First-principles data

We ran r2SCAN+rVV10 on β-K2SO4 (remark: the highest polar mode's) and found that its transverse optical phonon frequency at the Γ point is 1169 1/cm. When monoclinic CdSiO3 (space group P21/c, #14) is calculated with RPBE, the formation energy from the elements is -1.98 eV atom⁻¹. In experiments on it, the formation enthalpy is -1189 kJ/mol, or -2.465 eV/atom (monoclinic, 298 K). When trigonal Cu3MgO6H6Cl2 (space group P-3m1, #164) is calculated with DFT-r2SCAN, the calculated band gap E_g is 1.30 eV. We ran DFT-PBE on hexagonal Re2C (space group P63/mmc, #194) and found that its cell length a is 2.858 angstrom and its lattice parameter c is 9.897 angstrom. Measurements on it find a = 2.842, c = 9.858 Å (powder XRD). We ran MACE-MPA-0 (a learned potential that was trained on PBE), at its own relaxed structure and not DFT's on tetragonal SnVRh2 (space group I4/mmm, #139) and found that its atomic volume is 15.1 Å3/atom. When it is measured, the volume is 15.04 Å³/atom (diffraction). When B20 FeSi is calculated with DFT-PBE, the bulk modulus B_0 is 218 GPa. When FeSi (P213) is measured, the bulk modulus is 173 GPa (B20, ultrasonic spectroscopy). When mullite-type Mn2BiO5 is calculated with RPBE (remark: in its own antiferromagnetic order), the net magnetization is 0.00 Bohr magnetons per atom. We ran DFT-HSE06 on YSi2 (space group P6/mmm) and found that its cell length a is 4.027 angstrom and its lattice parameter c is 4.054 angstrom. Measurements on it find a = 3.85, c = 4.14 Å (diffraction). We ran DFT-PBE on wurtzite GaN (space group P63mc) (remark: of the electrons alone, at long wavelengths) and found that its n is 2.45 and its double refraction is 0.0378. Measurements on it find a refractive index of 2.6 (wurtzite, at 360 nm, near band-gap wavelength). We ran RPBE on tetragonal Cu3Ba2O4Cl2 (space group I4/mmm, #139) and found that its atomic volume is 21.3 Å3/atom. When Cu3Ba2O4Cl2 (I4/mmm) is measured, the volume is 19.10 Å³/atom (diffraction). When orthorhombic ZnCs2Ge3Te8 (space group P212121, #19) is calculated with r2SCANh, the cell length a is 8.245 angstrom, the lattice constant b is 13.687 angstrom and the lattice parameter c is 18.987 angstrom. As measured, it has a = 8.134, b = 13.114, c = 18.826 Å (293 K, diffraction, on the paper's own axes). When KF (space group Fm-3m) is calculated with BLYP, the highest Γ phonon frequency (with NAC) is 297 1/cm and the ω_LO(Γ) is 297 1/cm. As measured, KF (Fm-3m) has a zone-centre LO phonon of 326 cm⁻¹ (cubic). When cubic Ru4PrP12 (space group Im-3, #204) is calculated with rev-vdW-DF2, the atomic volume is 15.6 Å3/atom. We ran vdW-DF2 on tetragonal Au2Sc (space group I4/mmm, #139) and found that its formation energy from the elements is -0.84 eV atom⁻¹. As measured, Au2Sc (I4/mmm) has a formation enthalpy of -0.8644 eV/atom (high-temperature direct synthesis calorimetry). We ran rev-vdW-DF2 on mixed-valence perovskite AuCsBr3 and found that its atomic volume is 33.8 Å3/atom. We ran vdW-DF3-opt2 on CaTiSiO5 (space group C2/c) and found that its formation energy from the elements is -3.26 eV atom⁻¹. As measured, CaTiSiO5 (sphene) has a formation enthalpy of -2603.3 kJ/mol (298 K).